Calculated properties

1. InGa2Al2As5 (space group I-4m2), +1.5% uniaxial strain along [110]: r2SCAN calculated smallest direct gap 1.028 eV
2. ZrSiC2 (space group #156), (0001) plane strained biaxially by -1.2%: r2SCAN0 calculated smallest direct gap 2.031 eV
3. MgYNO (space group #26), in the MgLaNO lattice: PBEsol calculated smallest direct gap 1.679 eV
4. Ga5Al2P3Sb4 (space group #160): HSE06 calculated smallest direct gap 0.151 eV
5. ScGaN2 (space group Cm): HISS calculated smallest direct gap 3.739 eV
6. CsRb3TeHI (space group #44), [100], [010] shear strain component = +3%: HSE06 calculated smallest direct gap 2.846 eV
7. CsAlSeS (space group #40), uniaxially strained by +0.5% along [001]: HSE06 calculated smallest direct gap 3.964 eV
8. 2H-WSe2, [11-20], [0001] shear strain component = +1.8%: HSE06+D3(BJ) calculated smallest direct gap 1.940 eV; vs lab value: unstrained WSe2 (P63/mmc): smallest direct gap = 1.62 eV (300 K, piezoreflectance)
9. Hf2ZrPbSe8 (space group #156): HSE06+D3(BJ) calculated smallest direct gap 0.992 eV
10. Ag2LiInBr2Cl4 (space group #1), in the Na2LiInBr2Cl4 lattice: HSE06 calculated smallest direct gap 3.051 eV
11. ordered Mg0.5Cd0.5Te (space group #160), uniaxially strained by -1% along [0001]: HSE06 calculated smallest direct gap 2.178 eV, energy relative to the unstrained cell 0.509 meV/atom, uniaxial stress, positive in tension -0.488 GPa
12. RbSnP (space group #156): PBEsol+SOC calculated smallest direct gap 0.608 eV
13. Rb2TlTaSe4 (space group #121): PBEsol calculated smallest direct gap 2.193 eV
14. Pb4SnS3Se2 (space group #44), (100) biaxial strain, ε∥ = -3%, ε⊥ = 0: HSE12s+SOC calculated smallest direct gap 0.199 eV, energy relative to the unstrained cell 13.06 meV/atom, mean in-plane stress, positive in tension -3.343 GPa
15. P2Se (space group P21/m), +0.75% biaxial strain in the (001) plane: HSE06+D3(BJ) calculated smallest direct gap 0.882 eV, energy relative to the unstrained cell 0.979 meV/atom, mean in-plane stress, positive in tension 1.166 GPa
16. InCl (space group #194): M08-HX calculated smallest direct gap 4.339 eV
17. ordered Zn0.5Hg0.5S (space group #156), in the ZnHgSe2 lattice: mTASK calculated smallest direct gap 1.163 eV
18. CuC4N3 (space group #46), in the AgC4N3 lattice: sX-LDA calculated smallest direct gap 4.514 eV
19. CrCl3 (space group #167): HSE06 calculated smallest direct gap 2.998 eV, largest spin moment on one atom 2.863 μB; vs lab value: CrCl3 (hexagonal): ordered moment = 2.7 μB (for Cr, neutron diffraction); CrCl3 (monoclinic layered, C2/m): optical gap = 3.1 eV (optical transmission)
20. B5N2P2As (space group #119), uniaxially strained by -1% along [001]: GFN1-xTB (tight binding) calculated smallest direct gap 2.345 eV
21. Y2SSe2 (space group C2/m): LDA calculated smallest direct gap 1.457 eV
22. HgZnCdSe3 (space group #9), uniaxially strained by -2% along [010]: TPSSh calculated smallest direct gap 0.939 eV
23. ordered Mg0.5Zn0.5Se0.25Te0.75 (space group #115): LDA calculated smallest direct gap 1.594 eV
24. AlSiCN (space group #156), under 2 GPa pressure: LDA calculated smallest direct gap 4.392 eV
25. InGaBP3 (space group #44): HSEsol calculated smallest direct gap 1.179 eV
26. ordered Si0.5Ge0.25Sn0.25 (space group #8), uniaxially strained by -1% along [010]: r2SCAN+SOC (remark: doubtful: the gap is so narrow that the bands may be crossed or inverted) calculated smallest direct gap 0.357 eV
27. BaPbHgO2Br2 (space group #8): HSE06 calculated smallest direct gap 3.883 eV
28. Cu2AlBSe4 (space group #82), +3% strain along [001], no Poisson relaxation: HSE06 calculated smallest direct gap 2.475 eV, energy relative to the unstrained cell 6.093 meV/atom, uniaxial stress, positive in tension 3.312 GPa
29. Rb2AuCl (space group #166): GAM calculated smallest direct gap 2.806 eV
30. Na2SrGeI6 (space group R3): r2SCAN calculated smallest direct gap 3.362 eV
31. BeZn5S3Te3 (space group #156): sX-LDA calculated smallest direct gap 0.978 eV
32. HgPbF6 (space group #148): vdW-DF2 calculated smallest direct gap 1.179 eV